Relaxed structures from a DFT study of C on O's site in SnO2 (P42/mnm)

They can include metastable forms and reference structures, such as a clean host or a free molecule. Learned potentials proposed many of the starting structures, and made any amorphous part.

A periodic cell (CO47Sn24, charge -2), relaxed in DD-RSH-CAM with forces of up to 0.21 eV/Å left:
72
Lattice="9.5187 0 0 0 9.5187 0 0 0 9.6027" pbc="T T T"
O 3.941 0.936 1.643
Sn 2.361 2.351 1.572
Sn 7.144 2.369 1.607
O 0.933 3.931 1.643
O 5.718 3.861 1.612
O 3.863 5.716 1.612
O 8.587 5.689 1.59
Sn 2.37 7.142 1.607
Sn 7.152 7.15 1.597
O 5.691 8.586 1.59
O 8.496 0.854 1.668
O 0.853 8.492 1.669
Sn 4.784 0.001 3.201
O 6.22 1.478 3.225
O 3.292 3.291 3.193
O 8.064 3.311 3.206
Sn 4.748 4.747 3.19
Sn 0.005 4.779 3.201
O 1.484 6.215 3.224
O 6.212 6.212 3.2
O 8.04 8.042 3.224
O 3.314 8.063 3.205
Sn 9.513 9.512 3.206
O 1.445 1.444 3.253
O 3.854 0.915 4.799
O 8.574 0.903 4.8
Sn 2.371 2.37 4.798
Sn 7.154 2.39 4.799
O 5.679 3.847 4.798
O 0.919 3.855 4.799
O 3.847 5.676 4.799
O 8.589 5.677 4.797
Sn 7.122 7.121 4.799
Sn 2.391 7.153 4.799
O 0.906 8.575 4.798
O 5.68 8.591 4.8
O 1.444 1.446 6.344
Sn 4.78 0.003 6.398
O 6.213 1.484 6.373
O 3.295 3.287 6.404
O 8.067 3.311 6.393
Sn 4.749 4.746 6.407
Sn 0.003 4.783 6.395
O 1.477 6.221 6.372
O 6.212 6.211 6.398
O 8.046 8.036 6.373
O 3.315 8.06 6.391
Sn 9.514 9.512 6.392
O 8.489 0.848 7.928
O 0.86 8.498 7.93
O 3.928 0.928 7.957
Sn 2.352 2.36 8.026
Sn 7.144 2.368 7.99
O 0.943 3.945 7.952
O 5.719 3.863 7.986
O 3.86 5.714 7.985
O 8.585 5.687 8.007
Sn 2.37 7.142 7.99
Sn 7.152 7.151 8
O 5.694 8.587 8.007
Sn 0.018 0.017 9.6
Sn 4.733 0.025 9.599
C 1.439 1.453 9.6
O 6.219 1.472 9.6
O 8.057 3.293 9.599
O 3.383 3.377 9.6
Sn 0.029 4.729 9.6
Sn 4.775 4.773 9.6
O 1.472 6.219 9.6
O 6.226 6.226 9.6
O 3.296 8.055 9.601
O 8.071 8.067 9.6

A periodic cell (CO47Sn24, charge +3, net moment 1 μB), relaxed in DD-RSH-CAM with forces of up to 0.50 eV/Å left:
72
Lattice="9.5187 0 0 0 9.5187 0 0 0 9.6027" pbc="T T T"
O 6.298 1.447 0.018
O 8.112 3.32 0.001
O 6.285 6.181 0.02
O 8.005 7.966 0.024
O 3.269 8.144 0.009
Sn 9.496 4.835 0.084
Sn 9.276 9.421 0.077
Sn 4.909 9.452 0.054
O 3.924 0.906 1.606
O 8.613 0.968 1.631
Sn 7.128 2.422 1.629
O 5.568 3.788 1.572
O 0.904 3.862 1.607
O 3.818 5.651 1.575
Sn 2.388 7.164 1.614
O 0.897 8.628 1.578
O 8.601 5.71 1.653
Sn 7.101 7.079 1.664
O 5.704 8.548 1.66
Sn 2.384 2.355 1.768
Sn 4.765 0.026 3.242
O 6.224 1.478 3.222
O 8.034 3.342 3.221
Sn 4.713 4.744 3.228
Sn 0.026 4.762 3.22
O 1.49 6.221 3.208
O 6.202 6.166 3.241
O 3.292 8.095 3.216
O 8.04 8.061 3.2
Sn 9.501 9.494 3.219
O 1.442 1.412 3.297
O 3.255 3.296 3.351
O 8.577 0.931 4.795
Sn 7.131 2.399 4.819
O 3.85 5.696 4.845
O 8.619 5.714 4.772
Sn 2.386 7.164 4.812
Sn 7.151 7.152 4.784
O 0.877 8.567 4.807
O 5.691 8.597 4.81
O 3.864 0.986 4.902
Sn 2.301 2.309 4.896
O 0.916 3.816 4.852
O 5.619 3.809 4.855
Sn 9.486 4.829 6.346
Sn 9.42 9.485 6.349
O 6.264 1.456 6.437
O 8.1 3.318 6.431
Sn 4.856 4.856 6.41
O 1.472 6.235 6.429
O 6.319 6.205 6.388
O 8.073 8.016 6.427
O 3.285 8.118 6.416
Sn 4.839 9.487 6.42
O 1.459 1.345 6.465
O 3.047 3.614 6.745
C 2.466 3.767 7.876
O 1.184 3.919 7.918
O 8.61 0.9 8.026
Sn 7.152 2.41 8.017
O 5.692 3.87 8.006
O 8.668 5.639 8.019
O 3.992 5.848 7.99
Sn 2.433 7.143 8.003
Sn 7.151 7.086 8.006
O 5.742 8.548 8.02
O 0.999 8.699 8.028
O 3.949 0.839 8.058
Sn 2.034 1.06 8.408
O 3.07 3.654 8.976
Sn 4.818 4.837 9.587
O 1.478 6.232 9.588

A periodic cell (CO47Sn24, net moment 2 μB), relaxed in DD-RSH-CAM with forces of up to 0.15 eV/Å left:
72
Lattice="9.5187 0 0 0 9.5187 0 0 0 9.6027" pbc="T T T"
O 3.858 0.938 1.601
O 8.525 0.87 1.635
Sn 7.133 2.372 1.605
Sn 2.452 2.455 1.625
O 0.932 3.857 1.601
O 5.688 3.85 1.607
O 3.851 5.694 1.607
O 8.591 5.674 1.6
Sn 2.369 7.136 1.605
Sn 7.125 7.128 1.617
O 0.865 8.524 1.635
O 5.669 8.591 1.601
Sn 4.756 -0.001 3.204
Sn 9.517 0.001 3.199
O 1.472 1.47 3.183
O 6.199 1.472 3.211
O 3.315 3.32 3.227
O 8.061 3.297 3.199
Sn 4.774 4.776 3.207
Sn 9.515 4.759 3.203
O 1.472 6.198 3.211
O 6.221 6.221 3.21
O 3.291 8.066 3.199
O 8.047 8.052 3.207
O 3.829 0.92 4.8
O 8.603 0.922 4.8
Sn 2.362 2.364 4.8
Sn 7.14 2.38 4.8
O 0.915 3.829 4.8
O 5.691 3.853 4.8
O 3.853 5.696 4.8
O 8.598 5.677 4.8
Sn 2.378 7.143 4.8
Sn 7.143 7.146 4.8
O 0.917 8.603 4.8
O 5.672 8.598 4.8
Sn 4.756 -0.001 6.397
Sn 9.517 0.001 6.401
O 1.47 1.472 6.417
O 6.199 1.472 6.389
O 3.315 3.32 6.373
O 8.061 3.296 6.401
Sn 4.774 4.776 6.393
Sn 9.516 4.758 6.396
O 1.472 6.198 6.389
O 6.221 6.221 6.39
O 3.292 8.066 6.401
O 8.047 8.053 6.393
O 3.858 0.938 7.998
O 8.525 0.87 7.965
Sn 7.133 2.372 7.995
Sn 2.453 2.455 7.975
O 0.933 3.858 7.999
O 5.688 3.85 7.993
O 3.851 5.694 7.993
O 8.591 5.674 7.999
Sn 2.369 7.136 7.995
Sn 7.126 7.128 7.982
O 0.864 8.524 7.965
O 5.669 8.591 8
C 1.383 1.379 9.601
O 6.21 1.461 9.601
O 8.066 3.284 9.601
O 3.352 3.358 9.601
Sn 4.788 4.79 9.601
Sn 9.512 4.76 9.601
O 1.462 6.21 9.601
O 6.224 6.223 9.601
O 8.014 8.02 9.601
O 3.279 8.071 9.601
Sn 9.424 9.427 9.601
Sn 4.758 9.514 9.601

A periodic cell (CO47Sn24, charge +5, atomic moments summing to 0.7 μB), relaxed in r2SCAN with forces of up to 0.85 eV/Å left:
72
Lattice="9.5187 0 0 0 9.5187 0 0 0 9.6027" pbc="T T T"
O 6.156 1.621 0.045
O 3.3 3.272 0.028
O 8.067 3.381 0.032
Sn 0.046 4.774 0.045
Sn 4.774 4.794 0.033
O 1.544 6.265 0.029
O 6.238 6.251 0.025
O 7.747 8.241 0.034
Sn 5.868 9.237 0.021
Sn 9.442 9.436 0.031
O 8.637 0.988 1.572
O 0.942 3.792 1.606
O 5.66 3.88 1.634
O 8.709 5.699 1.628
O 3.846 5.763 1.605
O 0.857 8.542 1.593
Sn 2.479 2.507 1.739
Sn 7.191 2.512 1.659
Sn 7.175 6.971 1.713
Sn 2.307 7.096 1.709
O 5.583 8.425 1.746
O 6.184 1.455 3.146
Sn 9.501 0.022 3.227
O 1.533 1.401 3.183
O 8.059 8.084 3.185
O 3.228 8.164 3.178
O 3.352 3.336 3.313
O 8.072 3.31 3.272
Sn 0.032 4.718 3.265
Sn 4.769 4.809 3.259
O 1.466 6.175 3.269
O 6.261 6.17 3.285
Sn 4.757 9.517 3.279
O 8.568 0.939 4.833
Sn 2.37 2.337 4.845
Sn 7.08 2.356 4.837
O 0.929 3.764 4.84
O 5.667 3.813 4.827
O 8.625 5.692 4.812
O 3.86 5.771 4.833
Sn 2.366 7.18 4.821
Sn 7.21 7.165 4.821
O 0.923 8.641 4.834
O 5.699 8.564 4.799
O 3.839 0.916 4.874
Sn 9.506 0.031 6.435
O 3.374 3.316 6.378
O 8.054 3.306 6.403
Sn 9.5 4.735 6.38
Sn 4.784 4.799 6.396
O 1.446 6.155 6.353
O 6.269 6.17 6.364
Sn 4.798 9.446 6.371
O 6.168 1.437 6.528
O 1.502 1.456 6.514
O 3.249 8.117 6.472
O 8.07 8.078 6.458
Sn 2.411 2.612 7.937
Sn 2.291 7.029 7.918
Sn 7.186 6.971 7.94
O 5.641 8.413 7.896
Sn 7.178 2.499 8.016
O 0.893 3.851 8.048
O 5.668 3.881 8.034
O 3.837 5.723 8.046
O 8.71 5.708 8.048
O 8.623 0.973 8.094
O 0.874 8.529 8.056
O 3.673 0.827 8.22
C 2.946 0.248 9.111
O 1.929 0.98 9.524
O 3.256 8.636 9.571

A periodic cell (CO47Sn24, charge +5, net moment 1 μB), relaxed in DD-RSH-CAM with forces of up to 0.19 eV/Å left:
72
Lattice="9.5187 0 0 0 9.5187 0 0 0 9.6027" pbc="T T T"
O 6.258 1.483 0.026
O 8.13 3.299 0.008
O 6.215 6.22 0.01
O 8.074 7.97 0.025
O 1.329 1.506 0.147
Sn 4.944 4.705 0.146
Sn 9.467 4.844 0.116
Sn 4.883 9.461 0.059
Sn 9.351 9.488 0.12
O 3.837 0.946 1.562
O 0.996 3.893 1.581
O 3.814 5.609 1.584
Sn 2.396 7.15 1.626
O 0.919 8.593 1.598
O 8.553 0.879 1.682
Sn 2.35 2.353 1.706
Sn 7.178 2.363 1.66
O 5.721 3.798 1.71
O 8.566 5.681 1.673
Sn 7.111 7.123 1.67
O 5.691 8.591 1.661
Sn 4.741 0.045 3.236
O 1.418 1.434 3.219
O 6.196 1.47 3.23
O 8.13 3.273 3.232
Sn 0.033 4.763 3.222
Sn 4.721 4.764 3.245
O 1.503 6.212 3.23
O 6.162 6.214 3.234
O 8.058 8.033 3.221
O 3.308 8.079 3.23
Sn 0.007 9.445 3.225
O 3.279 3.288 3.276
O 8.549 0.875 4.773
Sn 2.301 2.335 4.774
Sn 7.168 2.354 4.8
O 5.702 3.785 4.785
O 8.55 5.691 4.758
Sn 2.4 7.149 4.83
Sn 7.115 7.15 4.78
O 5.685 8.604 4.809
O 3.818 0.964 4.915
O 0.955 3.875 4.868
O 3.86 5.646 4.897
O 0.913 8.586 4.851
O 1.312 1.463 6.3
Sn 4.996 4.747 6.331
Sn 9.412 4.849 6.318
Sn 9.347 9.478 6.335
O 6.257 1.475 6.441
O 8.096 3.306 6.443
O 6.25 6.245 6.449
O 1.391 6.273 6.444
O 8.076 7.967 6.441
Sn 4.872 9.474 6.411
O 3.333 8.024 6.486
O 3.219 3.502 6.615
C 2.647 4.218 7.496
O 1.521 3.914 7.948
O 3.368 5.223 7.909
O 3.961 0.897 8.042
O 8.637 0.899 8.029
Sn 2.09 1.233 8.024
Sn 7.177 2.372 8.034
O 5.658 3.876 8.031
O 8.663 5.598 8.03
Sn 7.162 7.115 8.041
Sn 2.281 7.217 8.029
O 5.75 8.586 8.033
O 1.096 8.909 8.034
O 1.405 6.282 9.597
O 3.345 8.012 9.576
